First-principles data

wurtzite ZnS [P63mc], +1% biaxial strain in the (10-10) plane / PBEsol / energy relative to the unstrained cell: 1.182 meV/atom / mean in-plane stress, positive in tension: 1.380 GPa
Au2Al [P-62m] / r2SCAN-L / volume: 16.9 Å³ per atom
Ag2AuTlTiTe4 [P-42m] / r2SCAN (remark: doubtful) / hole mass (harmonic mean over directions): 0.434 m_e
BaAgAuF6 [C2] / vdW-DF-C09 / energy of formation: -2.09 eV per atom
MgHg2Zn3Se6 [P3m1] / PET-OMAD-S+D3(BJ) (machine-learned potential) / energy of formation: -0.51 eV per atom
Ga3AlP2Sb2 [Cmm2] / B3LYP (remark: without LO-TO splitting) / top optical phonon: 370 cm⁻¹
Sc2CoPt3Ag2 [Fmmm] / r2SCAN+rVV10 / density of states within about 0.4 eV of the Fermi level: 0.294 states/eV per atom / spin polarisation near the Fermi level: -28.36 % / largest spin moment on one atom: 1.580 μB
Mg2SiO4 [P-3m1] / PBEsol / calculated band gap: 4.68 eV [expt.: Mg2SiO4 (Pnma): optical gap 8.4 eV (optical absorption and reflectivity)]